{"compound": "RbTlSc2Se4", "space_group": "P-6m2", "method": "WC", "remark": "doubtful: it includes the strain energy of another functional's geometry", "formation enthalpy [eV per atom]": -1.4}
{"compound": "Zn2Cd3SeTe4", "space_group": "Cm", "method": "AM05", "remark": "doubtful: it includes the strain energy of another functional's geometry", "formation enthalpy [eV per atom]": -0.3}
{"compound": "Ge2SnSi3C6", "space_group": "P1", "method": "SOGGA", "formation enthalpy [eV per atom]": 0.5}
{"compound": "NaZr3O6", "space_group": "Cm", "method": "DFT-PBEsol", "formation enthalpy [eV per atom]": -3.1}
{"compound": "In3GaSb4Se4Te8", "space_group": "Pm", "method": "PET-OMAD-S+D3(BJ) (machine-learned potential)", "formation enthalpy [eV per atom]": -0.2}
{"compound": "Au2AsPSe8", "space_group": "P-4", "method": "MACE-MPA-0 (machine-learned potential)", "remark": "doubtful: it relaxed to a cell whose proportions differ from the given one's by over 8%", "formation enthalpy [eV per atom]": 0.0}
{"compound": "MnCu2Sn", "space_group": "I4/mmm", "method": "OFR2", "remark": "not the ground state; doubtful: it includes the strain energy of another functional's geometry", "formation enthalpy [eV per atom]": 0.1}
{"compound": "La2SnBr2", "space_group": "R-3m", "method": "PET-OMat-S+D3(BJ) (machine-learned potential)", "formation enthalpy [eV per atom]": -1.6}
{"compound": "Cd8S3O2SeTe2", "space_group": "Pmm2", "method": "SevenNet-l3i5 (machine-learned potential)", "formation enthalpy [eV per atom]": -0.6}
{"compound": "VNbWRu3", "space_group": "P4mm", "method": "PET-MAD-S 1.6 (machine-learned potential)", "formation enthalpy [eV per atom]": -0.2}
{"compound": "FeCuO3", "space_group": "R-3", "method": "DFT-PBEsol", "formation enthalpy [eV per atom]": -1.0}
{"compound": "TaSiC2", "space_group": "Pmm2", "method": "MACE-MPA-0 (machine-learned potential)", "formation enthalpy [eV per atom]": 0.4}
{"compound": "RhPt3Cu2Al3", "space_group": "Pmm2", "method": "MACE-MPA-0 (machine-learned potential)", "formation enthalpy [eV per atom]": -0.2}
{"compound": "ZrTaS2Te2", "space_group": "P3m1", "method": "DFT (LDA)", "remark": "doubtful: it includes the strain energy of another functional's geometry", "formation enthalpy [eV per atom]": -1.0}
{"compound": "Ta2W3N5", "space_group": "Amm2", "method": "PET-OMat-S (machine-learned potential)", "formation enthalpy [eV per atom]": -0.6}
{"compound": "Cs3ScF6", "space_group": "Fm-3m", "method": "rSCAN", "formation enthalpy [eV per atom]": -3.5}
{"compound": "Pb7Bi3O2", "space_group": "I4/mmm", "method": "TM", "remark": "doubtful: it includes the strain energy of another functional's geometry", "formation enthalpy [eV per atom]": -0.3}
{"compound": "Hf3Nb2C4", "space_group": "C2/m", "method": "MS-B86bl", "remark": "doubtful: it includes the strain energy of another functional's geometry", "formation enthalpy [eV per atom]": -0.8}
{"compound": "ZrSn2Se3S3", "space_group": "R3", "method": "HSE06+D3(BJ)", "remark": "doubtful: it includes the strain energy of another functional's geometry", "formation enthalpy [eV per atom]": -0.8}
{"compound": "Ta5Bi", "space_group": "Cmmm", "method": "hybrid DFT (HSE06)", "remark": "doubtful: it includes the strain energy of another functional's geometry", "formation enthalpy [eV per atom]": 0.1}
{"compound": "C18H16Cl2N4O2Te2", "space_group": "P-1", "method": "r²SCAN+D3(BJ)", "formation enthalpy [eV per atom]": -0.1}
{"compound": "TlAu2BiCl6", "space_group": "R-3", "method": "DFT-PBEsol", "remark": "doubtful: it relaxed to a cell whose proportions differ from the given one's by over 8%", "formation enthalpy [eV per atom]": -0.6}
{"compound": "Hf5S6Te4", "space_group": "P3m1", "method": "r²SCAN+rVV10", "remark": "doubtful: it includes the strain energy of another functional's geometry", "formation enthalpy [eV per atom]": -1.5}
{"compound": "ZrTi3Se8", "space_group": "R-3m", "method": "r²SCAN+rVV10", "formation enthalpy [eV per atom]": -1.4}
{"compound": "AgCuSnTe3", "space_group": "P21/m", "method": "PET-OMAD-S (machine-learned potential)", "formation enthalpy [eV per atom]": -0.1}
{"compound": "B11 TiAg", "space_group": "P4/nmm", "measured": "formation enthalpy -3.199 kJ/mol (powder, direct synthesis calorimetry)", "method": "WC", "remark": "doubtful: it includes the strain energy of another functional's geometry", "formation enthalpy [eV per atom]": -0.1}
{"compound": "W2Ru5Co", "space_group": "Amm2", "method": "MACE-MPA-0 (machine-learned potential)", "formation enthalpy [eV per atom]": -0.1}
{"compound": "CaCu3Si2", "space_group": "P6/mmm", "method": "DFT-PBEsol", "formation enthalpy [eV per atom]": -0.3}
{"compound": "Au2Ag6P", "space_group": "Immm", "method": "DFT (r2SCAN)", "formation enthalpy [eV per atom]": 0.1}
{"compound": "C3H3BrN2O3", "space_group": "P21/m", "method": "DFT (LDA)", "remark": "doubtful: it includes the strain energy of another functional's geometry", "formation enthalpy [eV per atom]": -0.3}
{"compound": "Re2S2SeTe", "space_group": "Pm", "method": "PET-OMAD-S (machine-learned potential)", "remark": "doubtful: it includes the strain energy of another functional's geometry", "formation enthalpy [eV per atom]": -0.3}
{"compound": "BaZnO2", "space_group": "P4/nmm", "method": "DFT (LDA)", "formation enthalpy [eV per atom]": -2.6}